CN5S5O3F (P-1): calculated and measured properties

Volume. Calculations give 14.91 Å³/atom with r2SCAN+rVV10. In the lab it is 15.56 Å³/atom (diffraction).